Crystal & Symmetry & Case & Theory & Remark & Result & experiment \\
\hline
braunite (Mn$_7$O$_{12}$Si) & - & - & r2SCAN+U, Reuss's bound at 300 K & - & Reuss bulk modulus at 300 K by r2SCAN+U 174.0 GPa & - \\
GePt$_5$ & C2/m & - & isotropic Eliashberg theory in r2SCAN & - & superconducting temperature by isotropic Eliashberg theory 0.0 K & - \\
Ag2MgSiTe4 & I-4 & - & r2SCANh & - & electronic permittivity 7.23; lowest optical vibration at Γ 28 cm⁻¹; highest vibration at Γ, with the longitudinal shift 355 cm⁻¹ & - \\
TiP$_2$O$_7$ (titanium diphosphate) & P2$_1$ & - & r2SCAN+U & - & net moment 0.0 μB/atom & - \\
Cu5V2O10 & P21/c & gap: own, wavelength: 193, period: 100, width: 30, height: 150 & Meep, on r2SCAN+U & - & wire grid's extinction ratio at 193 nm 16.3 dB; wire grid's transmittance at 193 nm 28 % & - \\
Ca$_6$O$_8$Zr (111) & Fm$\bar{3}$m & - & r²SCAN & - & surface energy 1.6 J/m2 & - \\
Ba$_2$O$_6$SrW (110) & C2/m & - & r²SCAN & - & surface energy 1.0 J/m2 & - \\
Ag$_2$S$_3$SnTeZn & Cm & - & HSE & - & net moment 0.0 μB/atom & - \\
Mg3SeS2 & P-3m1 & temperature: 300 & r²SCAN & - & lattice thermal conductivity along c at 300 K by the Boltzmann equation in r2SCAN 5.00 W/(m K) & - \\
Ag$_2$GeHgSe$_4$ & I$\bar{4}$2m & - & HSE & - & calculated least direct gap 0.52 eV; calculated band gap with spin-orbit coupling 0.43 eV; density 6.24 g/cm³; energy above competing phases -4 meV/atom & - \\
AlC$_2$Ti$_4$ (130) & Cmcm & - & r²SCAN & - & work function 4.1 eV & - \\
Au$_2$Ga$_2$Li & P$\bar{3}$m1 & - & r2SCAN+rVV10 & - & spin polarisation of the current, negative for the minority spin 0.00 %; root-mean-square Fermi velocity 11.07 10⁵ m/s; lowest plasma frequency of any direction 5.83 eV; resistivity times mean free path 14.6 10⁻¹⁶ Ω m²; resistivity times mean free path, along the best axis 12.2 10⁻¹⁶ Ω m²; resistivity times mean free path, along the worst axis 16.2 10⁻¹⁶ Ω m² & - \\
Sc2PdAl & P4/mmm & (103) surface & r²SCAN & - & work function 3.6 eV & - \\
Si$_3$SnTi$_2$ & C222$_1$ & - & r²SCAN & - & energy of formation -0.3 eV/atom & - \\
ZrMo2N & P4/nmm & - & r²SCAN & - & density 8.81 g/cm³; energy above competing phases 36 meV/atom; cohesive energy 6.38 eV/atom; states at Fermi level 0.46 per eV per atom & - \\
rhombohedral Eu2AsI & R-3m & - & r²SCAN & - & free path beyond which half of the heat is carried at 300 K by the Boltzmann equation in r2SCAN 24.5 nm; share of the heat-carrying phonons' scattering that is by four-phonon collisions at 300 K by the Boltzmann equation in r2SCAN 20.0 % & - \\
Ag$_2$S$_3$Te & Cc & - & r2SCAN+rVV10 & - & volume 23 Å³/atom & volume 22.90 Å³/atom (diffraction) \\
GaVO$_4$ (gallium orthovanadate) & Cmcm & temperature: 300, mass of: Ga, mass: 52.0 & Boltzmann equation in r2SCAN+U, with Ga's mass set to 52 & - & share of the lattice thermal conductivity that is tunnelling between modes at 300 K by the Boltzmann equation in r2SCAN+U, with one element's mass changed 2.74 %; share of the heat-carrying phonons' scattering that is by four-phonon collisions at 300 K by the Boltzmann equation in r2SCAN+U, with one element's mass changed 3.6 %; free path beyond which half of the heat is carried at 300 K by the Boltzmann equation in r2SCAN+U, with one element's mass changed 46.5 nm; lattice thermal conductivity along a at 300 K by the Boltzmann equation in r2SCAN+U, with one element's mass changed 16.48 W/(m K); lattice thermal conductivity along b at 300 K by the Boltzmann equation in r2SCAN+U, with one element's mass changed 12.57 W/(m K); lattice thermal conductivity along c at 300 K by the Boltzmann equation in r2SCAN+U, with one element's mass changed 11.72 W/(m K) & - \\
N$_3$VZn$_2$ & Cmc2$_1$ & - & DD-r2SCANH with spin-orbit coupling & - & excess of the least direct gap over the band gap by DD-r2SCANH 0.17 eV & - \\
YMn2O5 & Pbam & temperature: 100 & r2SCAN+U & without scattering by spins & lattice thermal conductivity in its best direction at 100 K by the Boltzmann equation in r2SCAN+U 73.69 W/(m K); mean lattice thermal conductivity with one isotope of each element at 100 K by the Boltzmann equation in r2SCAN+U 59.41 W/(m K); lattice thermal conductivity along a at 100 K by the Boltzmann equation in r2SCAN+U 42.37 W/(m K); lattice thermal conductivity along b at 100 K by the Boltzmann equation in r2SCAN+U 61.54 W/(m K); lattice thermal conductivity along c at 100 K by the Boltzmann equation in r2SCAN+U 73.69 W/(m K) & - \\
O$_4$SbTl & P2$_1$/c & temperature: 300 & Boltzmann equation in the hybrid HSE06 & - & mean lattice thermal conductivity at 300 K by the Boltzmann equation in HSE06 7.98 W/(m K); lattice thermal conductivity in its worst direction at 300 K by the Boltzmann equation in HSE06 6.54 W/(m K); ratio of the best direction's lattice thermal conductivity to the worst's at 300 K by the Boltzmann equation in HSE06 1.54; mean width of the phonons, as a share of their frequency, at 300 K by the Boltzmann equation in HSE06 1.53 %; share of the lattice thermal conductivity that is tunnelling between modes at 300 K by the Boltzmann equation in HSE06 3.31 % & - \\
NaNb2O4(AsO4) & P21/c & - & r²SCAN & - & lattice thermal conductivity in its best direction at 300 K by the Boltzmann equation in r2SCAN 2.78 W/(m K) & - \\
B$_2$F$_2$O$_3$Sn & P31m & - & rev-vdW-DF2 & - & net moment 0.0 μB/atom & - \\
Al$_2$SiTe & I$\bar{4}$2d & - & AMSET without the carriers' screening of phonons (r2SCAN's bands fitted to HSE06's, with spin-orbit coupling) & - & mobility of holes at 900 K by AMSET 33 cm²/(V s); peak power factor with holes at 900 K by AMSET 43.0 μW/(cm K²); Seebeck coefficient with 10¹⁹ holes per cm³ at 900 K by AMSET 470 μV/K; peak figure of merit with holes at 900 K for an assumed lattice 1.54; mobility of holes at 900 K by AMSET along the second-best axis 36 cm²/(V s); rate at which polar phonons scatter holes in the pure crystal at 900 K 73.6 per ps & - \\
AgO$_{12}$Ru$_2$V$_3$ & P$\bar{1}$ & gap: own, wavelength: 248, period: 100, width: 30, height: 150 & r2SCAN+U, with independent particles & - & film's refractive index n at 248 nm 2.06; film's extinction coefficient k at 248 nm 1.19 & - \\
AlGaSb$_2$ & P$\bar{4}$m2 & temperature: 300 & Boltzmann equation in r2SCAN & - & mean lattice thermal conductivity in r2SCAN at 300 K 43.8 W/(m K); lattice thermal conductivity in its worst direction at 300 K by the Boltzmann equation in r2SCAN 40.61 W/(m K); ratio of the best direction's lattice thermal conductivity to the worst's at 300 K by the Boltzmann equation in r2SCAN 1.12; mean width of the phonons, as a share of their frequency, at 300 K by the Boltzmann equation in r2SCAN 0.41 %; share of the lattice thermal conductivity that is tunnelling between modes at 300 K by the Boltzmann equation in r2SCAN 0.07 % & - \\
BaLi$_2$Pb$_3$ & P6/mmm & - & Meep, on r2SCAN & - & wire-grid extinction ratio at 248 nm 20.0 dB; wire-grid transmittance at 248 nm 46 % & - \\
SnO (tin(II) oxide) & Cmcm & - & HSE06 with spin-orbit coupling & - & calculated band gap 1.8 eV & SnO (P4/nmm): band gap 0.7 eV \\
epsilon-titanium(II) oxide (10$\bar{1}$1) & - & - & r²SCAN & - & work function 3.5 eV & TiO (phase not stated): work function 4.7 eV (photoemission spectroscopy) \\
CuS$_8$Zr$_4$ & F$\bar{4}$3m & - & time-dependent r2SCAN & - & main peak of electron energy loss by TDDFT 20.4 eV & - \\
double perovskite MoFeCa2O6 & - & - & r²SCAN & - & shear modulus 84 GPa; Young's modulus 216 GPa & - \\
Ga$_2$SiTe & I$\bar{4}$2d & - & r2SCAN with the gap of HSE06, with independent particles & - & film's extinction coefficient k at 248 nm 3.11; film's refractive index n at 248 nm 2.30 & - \\